Benchmark for quadruple perovskite NaMn7O12 (Im-3)

Lattice constant a. Calculations give 7.435 Å with PBE+U. Experiment gives 7.308 Å (CaCu3Mn4O12 type) and 7.304 Å (experimental cell quoted from J. Solid State Chem. 6).